| crystal | symmetry | system | method | remark | result | experimental value |
|---|---|---|---|---|---|---|
| ordered CdSiP<sub>0.5</sub>As<sub>1.5</sub> | C2 | substitutional Se impurity at the P site (Se<sub>P</sub>), 1 out of 4 | LDA | - | computed widest DOS gap near the Fermi level E<sub>F</sub> 0.495 eV; computed electronic gap between occupied and empty levels 0.000 eV | - |
| Ba<sub>2</sub>SiO<sub>2</sub>S<sub>2</sub> | P2<sub>1</sub>/m | substitutional Cl impurity at the S site (Cl<sub>S</sub>) (5-fold site), 1 out of 8 | MS2 | doubtful | computed widest DOS gap near the Fermi level E<sub>F</sub> 1.714 eV | - |
| Bi<sub>2</sub>O<sub>2</sub>Se | I4/mmm | - | HSE | - | computed widest DOS gap near the Fermi level E<sub>F</sub> 1.133 eV; computed electronic gap between occupied and empty levels 1.133 eV | - |
| SrCu<sub>4</sub>Sn | F-43m | substitutional Fe impurity at the Cu site (Fe<sub>Cu</sub>), 1 out of 16 | HSE | - | computed widest DOS gap near the Fermi level E<sub>F</sub> 0.232 eV; computed electronic gap between occupied and empty levels 0.232 eV; total spin magnetic moment of the cell 3 μ_B; largest local magnetic moment (spin contribution) 2.924 μ_B | - |
| CsK<sub>2</sub>ScP<sub>2</sub>O<sub>8</sub> | P-3m1 | - | r2SCAN+D3(BJ)-ATM | - | computed widest DOS gap near the Fermi level E<sub>F</sub> 4.787 eV; computed electronic gap between occupied and empty levels 4.787 eV | - |
| InGa<sub>3</sub>Al<sub>2</sub>N<sub>6</sub> | C2 | - | DSH | - | computed widest DOS gap near the Fermi level E<sub>F</sub> 3.573 eV; computed electronic gap between occupied and empty levels 3.573 eV | - |
| BiGaO3 | P-1 | neutral O interstitial, 30-atom cell | vdW-DF2 | doubtful | computed widest DOS gap near the Fermi level E<sub>F</sub> 1.569 eV | - |
| YSc<sub>2</sub>AlO<sub>6</sub> | R3 | - | HISS | - | computed widest DOS gap near the Fermi level E<sub>F</sub> 7.181 eV; computed electronic gap between occupied and empty levels 7.181 eV | - |
| Cu<sub>2</sub>ZnGeTe<sub>4</sub> | I-42m | - | HSE | doubtful | computed widest DOS gap near the Fermi level E<sub>F</sub> 0.402 eV | - |
| SrNb<sub>2</sub>O<sub>6</sub> | C2/m | substitutional Cl impurity at the O site (Cl<sub>O</sub>) (site 1 of 3), 1 out of 18 | LDA | - | computed widest DOS gap near the Fermi level E<sub>F</sub> 3.338 eV; computed electronic gap between occupied and empty levels 0.082 eV | undoped SrNb2O6 (P21/c): band gap = 4.18 eV (powder, UV-vis diffuse reflectance absorption edge) |
| Bi<sub>2</sub>OS<sub>2</sub> | P4/nmm | substitutional Sb impurity at the Bi site (Sb<sub>Bi</sub>) (4-fold site), doped with 12.5% antimony | DD-RSH-CAM | doubtful: differences from other cells or methods may come from unequal k-meshes, smearings or other settings | computed widest DOS gap near the Fermi level E<sub>F</sub> 1.295 eV; computed electronic gap between occupied and empty levels 1.295 eV | undoped Bi2OS2 (tetragonal layered, CeOBiS2 type, P4/nmm): band gap = 0.99 eV (powder, diffuse reflectance) |
| InSiTe<sub>3</sub> | P-31m | - | HSE06+D3(BJ) | - | computed widest DOS gap near the Fermi level E<sub>F</sub> 0.964 eV; computed electronic gap between occupied and empty levels 0.964 eV | - |